DFT results

HISS gives CdO [Fm-3m] (-1.2% biaxial strain in the (001) plane) a calculated smallest direct gap of 3.435 eV, an energy relative to the unstrained cell of 2.668 meV/atom and a mean in-plane stress, positive in tension of -2.868 GPa. Measurements on unstrained CdO (Fm-3m) find a smallest direct gap of 2.28 eV. HSE06 predicts that Mg2Si [Fm-3m] (+2.4% uniaxial strain along [001], other dimensions held) has a calculated smallest direct gap of 2.335 eV, an energy relative to the unstrained cell of 4.663 meV/atom and a uniaxial stress, positive in tension of 2.892 GPa. In the lab, unstrained Mg2Si (fluorite, Fm-3m) shows a smallest direct gap of 2.1 eV (Γ15 to Γ1 transition, from optical spectra). RS-DDH+SOC gives Ba₆S₅Te [C2/m, monoclinic] a calculated smallest direct gap of 3.324 eV. HISS predicts that ordered GaP₀.₈Sb₀.₂ [I4̄m2, tetragonal] has a calculated smallest direct gap of 1.723 eV. r2SCAN0 predicts that TiAuIn [F-43m] (+2% biaxial strain in the (001) plane) has a calculated smallest direct gap of 1.756 eV. M05-2X gives LaAuSe₂ [C2/m, monoclinic] (biaxially strained by -3% in the (001) plane) a calculated smallest direct gap of 4.407 eV. revPBE0+SOC gives Pb₇STe₆ [R3̄m, rhombohedral] a calculated smallest direct gap of 0.761 eV. BEEF-vdW gives Cs2CdSnI6 [Fm-3m] a calculated smallest direct gap of 1.388 eV. HSE06 gives MgCu2SiTe3Se [Cm] a calculated smallest direct gap of 1.654 eV. GW (G0W0@HSE06) gives SrLa2O2F4 [I4/mmm] a calculated smallest direct gap of 5.427 eV. rVV10 predicts that WSSe [P3m1, trigonal] has a calculated smallest direct gap of 1.108 eV. In the lab, WSSe (alloy, P63/mmc) shows an optical gap of 1.77 eV (1 layer, micro-photoluminescence peak). v2-sregTM predicts that Ag2TeI4 [I4/m] (-1.6% biaxial strain in the (100) plane) has a calculated smallest direct gap of 1.719 eV. evGW0@r2SCAN predicts that Na₂SiSeO₆ [R3, rhombohedral] (biaxially strained by +2.25% in the (112̄0) plane) has a calculated smallest direct gap of 6.281 eV. HSE06 gives ordered Ga₀.₇₅Al₀.₂₅P₀.₂₅As₀.₇₅ [Pmm2, orthorhombic] a calculated smallest direct gap of 1.830 eV. HSE06 predicts that ordered GaP₀.₂₅As₀.₅Sb₀.₂₅ [I4̄, tetragonal] (-2% strain applied along the [110] axis) has a calculated smallest direct gap of 1.103 eV, an energy relative to the unstrained cell of 3.590 meV/atom and a uniaxial stress, positive in tension of -2.458 GPa. B3PW91 predicts that Pb4SnSTe4 [R-3m] has a calculated smallest direct gap of 1.096 eV. WC gives MgGeF6 [Fm-3m] a calculated smallest direct gap of 5.842 eV. HISS predicts that Rb2PI5 [I4mm] has a calculated smallest direct gap of 2.942 eV, a hole mass (harmonic mean over directions) of 1.549 m_e, a shear modulus (Hill average) of 4.91 GPa, a Young's modulus (Hill average) of 12.50 GPa, an elastic constant C11 of 15.05 GPa and an elastic constant C12 of 5.26 GPa. TPSSh gives V₂S₅ [P2₁/m, monoclinic] (biaxially strained by +0.5% in the (001) plane) a calculated smallest direct gap of 0.372 eV. HSE06 gives Hg₄PbSe₄Te [Imm2, orthorhombic] a calculated smallest direct gap of 0.479 eV. r2SCAN+D4 gives CaBr₂ [R3̄m, rhombohedral] (lattice fixed to that of CaCl₂) a calculated smallest direct gap of 5.157 eV. HSE06 predicts that ordered Hf₀.₅Zr₀.₅GeO₄ [Cm, monoclinic] (lattice fixed to that of HfTiGe₂O₈) has a calculated smallest direct gap of 6.038 eV. HSE06 predicts that ordered Cs₀.₂₅K₀.₇₅H [I4/mmm, tetragonal] (pressure: 3 GPa) has a calculated smallest direct gap of 3.318 eV. evGW0@r2SCAN gives Sn2HfSiO6 [R3] (-2% biaxial strain in the (0001) plane) a calculated smallest direct gap of 4.830 eV. HSE06 gives ordered Cd₀.₂Mg₀.₈S₀.₈Se₀.₂ [R3m, rhombohedral] a calculated smallest direct gap of 2.640 eV. HSE06 gives MgZrO₃ [R3̄c, rhombohedral] (remark: doubtful: two programs disagree under PBEsol) a calculated smallest direct gap of 5.795 eV. GW (G0W0@HSE06) predicts that SiP [R-3m] has a calculated smallest direct gap of 2.955 eV. Experiment gives SiP (Cmc21) a band gap of 1.71 eV. evGW0@PBEsol gives NaNbF₆ [Fm3̄m, cubic] (lattice fixed to that of InNbF₆) a calculated smallest direct gap of 11.58 eV. DD-RSH-CAM gives Pb₆S₃SeTe₂ [C2/m, monoclinic] (+3.6% [010]/[100] shear strain) a calculated smallest direct gap of 0.663 eV. HSE06 gives AgInC4N4 [P-43m] a calculated smallest direct gap of 5.805 eV. HSE06 predicts that LiIn₂AlCl₆ [Fm3̄m, cubic] has a calculated smallest direct gap of 4.264 eV. DD-PBE0 gives CsRb3TeHI [Imm2] (+3% shear strain between [100] and [010]) a calculated smallest direct gap of 3.899 eV.